DFT results

Task: estimate the PBEsol result for CuBSe2 (space group Pna21, no. 33).
Answer: calculated band gap Eg 1.58 eV

Task: estimate the PBEsol result for HfSc4Y (space group Amm2, no. 38).
Answer: calculated band gap Eg 0.00 eV

Task: estimate the r2SCAN result for the (001) surface of CrB-type SrGe (space group Cmcm) (6.2 Å film).
Answer: calculated band gap Eg 0.00 eV

Q: What does HSE03 give for AuNb5 (space group P-1, no. 2)?
A: The calculated band gap Eg is 0.00 eV.

Task: estimate the HSE06 result for the (001) surface of TiTa2Nb6 (space group C2/m) (10.0 Å film).
Answer: calculated band gap Eg 0.00 eV

Q: What does HSEsol give for the ZnAg4 (100) surface (space group C2/m, no. 12) (9.5 Å film)?
A: The calculated band gap Eg is 0.00 eV.

When SnCdCu2Se4 (I-42m) is measured, the band gap is 0.96 eV.
Q: What does HSE06 give for SnCdCu2Se4 (space group Fmm2, no. 42)?
A: The calculated band gap Eg is 0.63 eV.

Q: What does HSEsol give for KBr2 (space group C2/m, no. 12)?
A: The calculated band gap Eg is 3.29 eV.

Task: estimate the GAM result for an atomically thin sheet of SnTiS3Se (space group Cm, no. 8) (1 layer) (remark: doubtful: the gap is so narrow that the bands may be crossed or inverted).
Answer: calculated band gap Eg 0.04 eV

Task: estimate the vdW-DF-cx result for the (010) surface of Ag4SiSe4 (space group Cm) (8.8 Å film).
Answer: calculated band gap Eg 0.29 eV

Q: What does WC give for the Sn2InTe4 (110) surface (space group I-42d, no. 122) (7.4 Å film)?
A: The calculated band gap Eg is 0.00 eV.

When MoMgO4 (C2/m) is measured, the optical gap is 4.97 eV (the energy at which the edge's Urbach tails converge, from 100 to 500 K, by optical absorption, on a single crystal).
Task: estimate the PBEsol result for wolframite-type MoMgO4 (space group P2/c, no. 13).
Answer: calculated band gap Eg 2.55 eV

Task: estimate the HISS result for AlCu4WTi2 (space group P21/m, no. 11).
Answer: calculated band gap Eg 0.00 eV

Q: What does HSE06 give for Al8Cu (space group I4/mmm, no. 139)?
A: The calculated band gap Eg is 0.00 eV.

Q: What does HSE06 give for the AlW4Se8 (001) surface (space group F-43m, no. 216) (5.1 Å film)?
A: The calculated band gap Eg is 0.00 eV.

Q: What does PBEsol give for the PdPtTe2Se2 (010) surface (space group P21/c, no. 14) (6.5 Å film) (remark: doubtful: the gap is so narrow that the bands may be crossed or inverted)?
A: The calculated band gap Eg is 0.02 eV.

Task: estimate the HSE06 result for Pb3SnSe2Te2 (space group Fmm2, no. 42).
Answer: calculated band gap Eg 0.43 eV

Task: estimate the HISS result for an atomically thin sheet of In6TeS2Se3 (space group Cm, no. 8) (1 layer).
Answer: calculated band gap Eg 2.59 eV

Q: What does evGW0@r2SCAN give for Ga2AlLi3O6 (space group C2/m, no. 12)?
A: The calculated band gap Eg is 7.45 eV.

Task: estimate the DSH result for Rb2TeCl4Br2 (space group I4/mmm, no. 139).
Answer: calculated band gap Eg 4.32 eV

Task: estimate the r2SCAN result for a (100) surface slab of InPtRhHf (about 8 Å thick, with Pb for the outermost In).
Answer: calculated band gap Eg 0.00 eV

Task: estimate the HSEsol+SOC result for the Bi2Ti6P (10-10) surface (space group P-62m, no. 189) (18.8 Å film).
Answer: calculated band gap Eg 0.00 eV

Q: What does r2SCAN+D3(BJ) give for the InBSb2 (11-20) surface (space group P3m1, no. 156) (4.0 Å film)?
A: The calculated band gap Eg is 0.90 eV.

Q: What does r2SCAN+D3(BJ) give for the NbK3Se2Te2 (110) surface (space group Fmm2, no. 42) (20.2 Å film)?
A: The calculated band gap Eg is 1.58 eV.

Q: What does HSE06 give for CoMgNa2F6 (space group R3, no. 146)?
A: The calculated band gap Eg is 5.20 eV.

Task: estimate the HSE06 result for the (100) surface of Y2Ge3N4O3 (space group P-421m) (3.9 Å film).
Answer: calculated band gap Eg 2.92 eV

Q: What does HSE06 give for the Al2InSb3 (010) surface (space group Cc, no. 9) (13.3 Å film)?
A: The calculated band gap Eg is 1.28 eV.

Q: What does PBEsol+DMFT give for Co2RuInC (space group Cmmm, no. 65)?
A: The calculated band gap Eg is 0.00 eV.

Q: What does HSE06 give for the HgCu2GeS2Te2 (110) surface (space group Fmm2, no. 42) (11.6 Å film)?
A: The calculated band gap Eg is 1.39 eV.

Task: estimate the WC result for the (010) surface of NbRuP (space group Pnma) (3.7 Å film).
Answer: calculated band gap Eg 0.00 eV

Q: What does TPSSh give for Pb6S2Te3Se (space group C2, no. 5)?
A: The calculated band gap Eg is 0.91 eV.

Task: estimate the HSE06 result for Ir3VTi4 (space group I4/mmm, no. 139).
Answer: calculated band gap Eg 0.00 eV